Compound, Space group, System, measured, Functional, Remark, Result
Li8TiSnO8, Amm2, -, -, mBJ, -, mean electron mass 1.00 electron masses
Ge6SnSi3C6, Pm, +1% biaxial strain in the (001) plane, -, DFT (r2SCAN), -, mean electron mass 0.32 electron masses
PdNb2O6, C2/m, on the lattice of CuNb2O6, -, mBJ, "doubtful: a missing or small moment may come from starting with too little spin, or none", calculated smallest direct gap 0.929 eV
neptunium (Np), P4/nmm, +2.4% biaxial strain in the (001) plane, -, DFT (PBEsol), -, lowest optical phonon at the zone centre (negative if imaginary) 63.13 cm⁻¹
Na2BePbP2, P3m1, "-3% biaxial strain in the (0001) plane, other dimensions held", -, DFT (r2SCAN), -, "energy relative to the unstrained cell 18.86 meV/atom; mean in-plane stress, positive in tension -4.935 GPa"
PdNi2B, Cmcm, -0.5% biaxial strain in the (001) plane, -, DFT (r2SCAN), -, longest distance from Pd to its first shell of neighbours 2.662 Å; strain normal to the (001) plane 0.739 %
La2NiO4, I4/mmm, -, volume 13.61 Å³/atom (diffraction), DFT (r2SCAN), -, volume 13 Å³ per atom
BFN (Ba2FeNbO6), Fm-3m, -, -, DFT (PBEsol), not the ground state, largest spin moment on one atom 3.901 μB
MoPdSe4, P21/c, -, -, SevenNet-0 (machine-learned potential), -, bulk modulus 80 GPa
NbWS2Se2, Pm, -, -, r2SCAN+D3(BJ), -, shortest distance from S to its first shell of neighbours 2.420 Å; longest distance from S to its first shell of neighbours 2.435 Å
HfPdCo, I4mm, -, -, BEEF-vdW, -, volume 16 Å³ per atom
LSAO (SrLaAlO4), I4mm, -, -, GW (G0W0@r2SCAN), -, calculated band gap 5.0 eV
FeRuAu2O8, I-4, -, -, N12, -, density of states within about 0.4 eV of the Fermi level 0.418 states/eV per atom; spin polarisation near the Fermi level 18.10 %; largest spin moment on one atom 0.760 μB
WReTe4, Pmmn, -, -, vdW-DF-cx, -, calculated band gap 0.0 eV
InAl2Ga2P3As2, Cm, -, -, DFT (r2SCAN), -, lattice constant a 20.69 Å; lattice constant b 3.979 Å; lattice constant c 5.638 Å; density 4.098 g/cm³; mean distance to the nearest neighbour 2.396 Å; β of the conventional cell 105.8 °
VHfTaS6, R3, -, -, rev-vdW-DF2, -, net moment 0.2 μB per atom
MgTe, R3m, -, -, PET-OMat-S (machine-learned potential), -, elastic constant C44 9.44 GPa; Poisson's ratio (Hill average) 0.349; longitudinal speed of sound in a polycrystal 3.584 km/s; transverse speed of sound in a polycrystal 1.727 km/s; elastic Debye temperature 177.5 K
Pt4Au3Sn, I4/mmm, -, -, DFT-LDA, -, density of states within about 0.2 eV of the Fermi level 0.380 states/eV per atom
Ti2Co3NiSiGe3, P1, "+2% uniaxial strain along [100], other dimensions held", -, DFT (r2SCAN), -, "density of states within about 0.2 eV of the Fermi level 0.729 states/eV per atom; energy relative to the unstrained cell 4.565 meV/atom; uniaxial stress, positive in tension 5.137 GPa"
HfTiNi2Si2, R3m, -, -, hybrid DFT (HSE06), -, mean electron mass 0.56 electron masses
MoSi4C5, R3m, -0.5% biaxial strain in the (0001) plane, -, DFT-LDA, -, density of states within about 0.2 eV of the Fermi level 0.141 states/eV per atom
In2AlNAs2, P-3m1, -, -, DFT (PBEsol), -, density of states within about 0.2 eV of the Fermi level 0.351 states/eV per atom
UPtGa, P-62m, -, "saturation moment per atom 0.4 μB (Fe2P type, polycrystal, 4.2 K, spontaneous moment)", DFT-LDA, -, net moment 0.6 μB per atom
WSSe, P3m1, P3m1 order with 13% unlike pairs, "WSSe (R3m): optical gap 1.84 eV (film, 1 layer, photoluminescence band centre)", GFN1-xTB (tight binding), doubtful: it relaxed to a cell whose proportions differ from the given one's by over 8%, calculated band gap 1.5 eV
Ga4SeS3, C2/m, C2/m order with 44% unlike pairs, -, GW (G0W0@r2SCAN), -, calculated band gap 2.7 eV
Ge3Bi2Se3Te3, R3m, -, -, rev-vdW-DF2, -, energy of formation -0.2 eV per atom
B2PAs, R3m, +1.2% biaxial strain in the (10-10) plane, -, GLLB-SC, -, calculated band gap 1.4 eV
HfZr5GaSb2, Amm2, -, -, DFT (r2SCAN), -, calculated band gap 0.0 eV
Cr2Rh2CoNi, Pm, -, -, DFT (PBEsol), -, volume 12 Å³ per atom
B3AlN3Sb, Pm, -, -, DFT (PBEsol), -, energy of formation -0.3 eV per atom
MgTa2S4, Imm2, -, -, SCAN, doubtful: it includes the strain energy of another functional's geometry, energy of formation -1.3 eV per atom
NaAuTeSe2, C2/c, -, -, DFT (PBEsol), -, volume 26 Å³ per atom